Task: estimate the DFT-PBEsol result for CrTa₂V₃ (R3̄m).
Answer: bulk modulus 226 GPa

Q: What does vdW-DF-cx give for Cu₂GaLaTi (I4̄m2)?
A: The density of states within about 0.2 eV of the Fermi level is 0.859 states/eV per atom.

In the lab, EuSiZn (P63/mmc) shows a volume of 23.02 Å³/atom (diffraction).
Q: What does MACE-MPA-0 (machine-learned potential) give for EuSiZn (P6₃/mmc)?
A: The volume is 22.1 Å³/atom.

Q: What does DFT-PBEsol give for Al₅As₂PSb₂ (Imm2)?
A: The energy of formation is -0.30 eV/atom.